Compound & Symmetry & System & Functional & Remark & Result & observed \\
\hline
Sr2Cu3O5 & Immm & -3% biaxial strain in the (100) plane, other dimensions held & GGA-PBEsol & - & avg. NN distance r$_{NN}$ 2.021 Å; minimum first-shell coordination distance d$_{min}$ of Sr 2.552 Å; longest Sr bond length in the first coordination shell 2.643 Å & - \\
KMnBi & P4/nmm & - & r²SCAN+rVV10 & - & bulk elastic modulus 26 GPa & - \\
PdPt$_3$O$_3$Te & Pm & - & MACE-MPA-0 (machine-learned potential) & doubtful: it relaxed to a cell whose proportions differ from the given one's by over 8%; without LO-TO splitting & highest-frequency Γ mode without LO–TO splitting 483 1/cm & - \\
LaRu$_4$P$_{12}$ & Im$\bar{3}$ & -0.8% biaxial strain in the (111) plane & PET-OMAD-S (machine-learned potential) & - & strain energy E$_s$ 2.003 meV/atom; direction-averaged in-plane stress σ$_{ip}$ (positive for tension) -2.688 GPa & - \\
anti-Ruddlesden-Popper Ca4Sb2O & I4/mmm & - & GGA-PBEsol & - & density 3.998 g/cm³; avg. NN distance r$_{NN}$ 2.658 Å; a-axis lattice constant 4.649 Å; cell length c 16.14 Å; mean first-shell distance ⟨R⟩ for the Ca site 2.436 Å & a = 4.677 Å \\
Mg4Zn3O7 & Cm & -1.5% uniaxial strain along [001] & GGA-PBEsol & - & mean atomic volume 9 Å³/atom & - \\
GdMnPb & P6$_3$/mmc & - & GGA-PBE & not the ground state & DOS within ~0.2 eV of E$_F$ 1.551 states/eV per atom; spin polarisation in the vicinity of the Fermi level -52.87 %; maximum site-projected spin moment 6.688 μ_B & - \\
Pt$_5$HgP & P4/mmm & +3.6% biaxial strain in the (001) plane, other dimensions held & optB88-vdW & - & DOS within ~0.2 eV of E$_F$ 0.575 states/eV per atom & - \\
NiCu$_4$Al$_2$ & R3m & +1.5% biaxial strain in the (0001) plane & GGA-PBE & - & DOS within ~0.2 eV of E$_F$ 0.388 states/eV per atom; strain energy E$_s$ 3.718 meV/atom; direction-averaged in-plane stress σ$_{ip}$ (positive for tension) 3.138 GPa & - \\
Y$_2$HfTiO$_7$ & Cm & - & GGA-PBE & - & harmonic average of the effective mass of holes over crystal directions 1.548 mₑ & - \\
rock-salt AgCl & Fm-3m & - & PBE+SOC & - & mean atomic volume 22 Å³/atom & volume = 21.33 Å³/atom (diffraction) \\
TiPt$_3$Si$_4$ & Pm & -1.5% biaxial strain in the (001) plane & GGA-PBEsol & doubtful: the average over energy may be far from the value at the Fermi level itself, and can even change the other way & DOS within ~0.2 eV of E$_F$ 0.571 states/eV per atom & - \\
CoNbSe$_4$ & - & 2D form & GGA-PBEsol & - & calculated bandgap 0.0 eV & - \\
simple cubic Si & - & - & PET-OMAD-S (machine-learned potential) & - & highest zone-center phonon frequency of the computed cell 277.1 1/cm & - \\
In$_4$PAs$_2$Sb & Amm2 & +4.5% shear strain between [001] and [100] & optB88-vdW & - & strain energy E$_s$ 5.623 meV/atom; shear component of the stress tensor 1.310 GPa & - \\
SnGeSiS$_6$ & P2 & - & GGA-PBE & - & enthalpy of formation -0.2 eV/atom & - \\
Ga$_2$AlP$_3$ & P6$_3$mc & - & mBJ & - & calculated bandgap 2.3 eV & - \\
Au$_2$PbP$_2$ & Cmcm & - & GGA-PBEsol & - & a-axis lattice constant 3.231 Å; unit-cell parameter b 11.39 Å; cell length c 11.20 Å; density 10.68 g/cm³; avg. NN distance r$_{NN}$ 2.389 Å; minimum first-shell coordination distance d$_{min}$ of Pb 2.886 Å & a = 3.236, b = 11.371, c = 11.218 Å (diffraction, on the paper's own axes) \\
Ca$_2$WTeO$_8$ & I$\bar{4}$ & -2% biaxial strain in the (100) plane & GGA-PBEsol & - & strain energy E$_s$ 2.528 meV/atom; direction-averaged in-plane stress σ$_{ip}$ (positive for tension) -1.044 GPa & - \\
Ni$_3$Pd & P$\bar{6}$m2 & - & revPBE & doubtful: it includes the strain energy of another functional's geometry & enthalpy of formation 0.1 eV/atom & - \\
TiS2 & P-3m1 & - & DFT-LDA & - & DOS within ~0.2 eV of E$_F$ 0.209 states/eV per atom; mean Fermi speed 3.545 10⁵ m/s & - \\
Ni$_4$HCl & P2/m & - & revPBE & - & DOS within ~0.2 eV of E$_F$ 1.170 states/eV per atom; spin polarisation in the vicinity of the Fermi level -75.31 %; maximum site-projected spin moment 0.574 μ_B & - \\
ScGa$_3$Al$_2$P$_6$ & P3m1 & - & PET-MAD-S 1.6+D3(BJ) (machine-learned potential) & - & enthalpy of formation -0.7 eV/atom & - \\
Ta$_2$Nb$_2$AsP$_3$ & Pmm2 & -2.4% uniaxial strain along [100] & optB86b-vdW & - & calculated bandgap 0.0 eV & - \\
fluorite-type MgF$_2$ & - & - & GGA-PBE & - & mean atomic volume 10 Å³/atom & MgF2 (P42/mnm): volume = 10.87 Å³/atom (diffraction) \\
Al$_2$NP & R3m & - & GGA-PBE & without LO-TO splitting & highest-frequency Γ mode without LO–TO splitting 628 1/cm & - \\
Tl$_5$VO$_5$ & C2/m & - & PBE+U & - & total magnetic moment per atom 0.0 μ_B/atom & - \\
CaMgPt$_6$O$_8$ & Pm$\bar{3}$ & +2% biaxial strain in the (110) plane & GGA-PBE & - & mean atomic volume 12 Å³/atom & - \\
SnGe & I-4m2 & - & GGA-PBEsol & doubtful: it includes the strain energy of another functional's geometry & enthalpy of formation 0.1 eV/atom & - \\
CuMn2SbSe4 & Cm & - & GGA-PBEsol & - & ⟨d⟩ from the Sb site to its 5 NNs 2.859 Å & - \\
AgCuSnBi & P3m1 & - & PET-OMat-S (machine-learned potential) & - & mean atomic volume 23 Å³/atom & - \\
Na$_2$LiS$_3$ & Amm2 & +2% biaxial strain in the (001) plane & HSE & - & calculated bandgap 1.7 eV & - \\